Calculated properties

zinc gallium oxide (ZnGa2O4) [R3m] by r²SCAN → volume 10.3 Å³/atom
AlNiPu [P-62m] by r²SCAN → volume 17.8 Å³/atom
Au3CsS2 [P-3m1] by r2SCAN+rVV10 → volume 27.8 Å³/atom [expt.: volume = 28.11 Å³/atom (diffraction)]
Sn2Ba [P-3m1] by GGA-PBE → volume 36.4 Å³/atom [expt.: volume = 34.65 Å³/atom (293 K, diffraction)]
GaOCl [Pca21] by r2SCAN+rVV10 → volume 19.5 Å³/atom
InPtLa2 [Fm-3m] by GGA-PBE → volume 27.9 Å³/atom
Pd2Sr3As2 [Immm] by r²SCAN → volume 26.2 Å³/atom
Na3ScV2O8 [P-3] by r²SCAN → volume 13.2 Å³/atom
NiP [Cmc21] by r²SCAN → volume 12.2 Å³/atom [expt.: NiP (Pbca): volume = 12.72 Å³/atom (diffraction)]
Sn3Ni12Te2 [I-4m2] by r²SCAN → volume 14.3 Å³/atom
InPt [P6/mmm] by r²SCAN → volume 20.5 Å³/atom
NiErBC [P4/nmm] by r²SCAN → volume 11.7 Å³/atom
NdCuOSe [P4/nmm] by r²SCAN → volume 17.5 Å³/atom
LiBaHTe [P3m1] by r2SCAN+rVV10 → volume 23.4 Å³/atom
BaSiAs2 [I-42d] by r²SCAN → volume 27.2 Å³/atom
ZrNI [R-3m] by vdW-DF3-opt2 → volume 20.9 Å³/atom